DFT results

SnRh2V (I4/mmm), (001) biaxial strain, ε = -0.5% by r2SCAN → unit-cell edge length a 4.090 Å, unit-cell parameter c 7.254 Å, ρ_calc 10.27 g/cm³, nearest-neighbor distance averaged over all atoms 2.733 Å, d_min(Sn–first shell) 2.733 Å, distance from Sn to its farthest first-shell neighbor 2.892 Å; vs observed: unstrained SnRh2V (I4/mmm): a = 4.062, c = 7.291 Å (diffraction)
TlZn3PAs2 (P-6m2) by SCAN (remark: doubtful: it includes the strain energy of another functional's geometry) → E_form -0.03 eV per atom
3C-SiC (F-43m), (111) biaxial strain, ε = -1% by r2SCAN → energy relative to the unstrained structure 4.480 meV/atom, mean in-plane stress (negative in compression) -6.357 GPa
ZrSnSe4, sheet, +6% biaxial strain in its plane by r2SCAN → energy relative to the unstrained structure 64.75 meV/atom, avg. in-plane σ_2D (tension > 0) 3.545 N/m
ordered PdNiGe0.5Si1.5 (Pm) by MACE-MPA-0 (machine-learned potential) (remark: without LO-TO splitting) → highest Γ-point phonon frequency 356 cm^-1
ilmenite-type MgGeO3 (R-3) by SevenNet-l3i5+D3(BJ) (machine-learned potential) → E_form -2.23 eV per atom; vs observed: MgGeO3 (phase not stated): formation enthalpy = -1208.3 kJ/mol (298 K)
hexagonal close-packed Zr, biaxially strained by -3.6% in the (0001) plane, cell otherwise fixed by PET-MAD-S 1.6 (machine-learned potential) → energy relative to the unstrained structure 39.13 meV/atom, mean in-plane stress (negative in compression) -7.731 GPa
Cr2RuB2 (Cmcm) by PBE → total magnetic moment per atom 0.10 μB/atom
GaBiO3 (C2/m) by r2SCAN (remark: doubtful: it includes the strain energy of another functional's geometry) → E_form -1.54 eV per atom
VWHfC2 (R3m) by PBEsol → ρ_0 × λ (∥ c) 15.43 10⁻¹⁶ Ω m²
Na2CoF4 (P21/c) by PBE+U → E_form -2.67 eV per atom
cadmium thiogallate (Ga2CdS4) by PET-OMAD-S (machine-learned potential) → second-order elastic constant C44 32.28 GPa, VRH Poisson's ratio 0.262, longitudinal wave velocity of the polycrystalline aggregate 4.147 km/s, shear sound speed (polycrystalline) 2.354 km/s, θ_D^el 277.2 K; vs observed: Ga2CdS4 (phase not stated): Debye temperature = 394 K (100 K, calorimetric, effective value from heat capacity at the stated temperature)
BiSbSe2Te, sheet by PBE → E_vac − E_CBM 4.82 eV
CSi9 (I-4m2) by MACE-MPA-0 (machine-learned potential) → second-order elastic constant C44 66.53 GPa
ordered Hg0.5Zn0.5S0.5Se0.5 (R3m), (0001) biaxial strain, ε = +1% by PBE → V/N 25.4 A^3/atom
NaBiZr2O6 (P4/mmm) by SevenNet-0+D3(BJ) (machine-learned potential) → minimum optical phonon frequency ω_min at the Γ point (imaginary modes negative) -174.0 cm^-1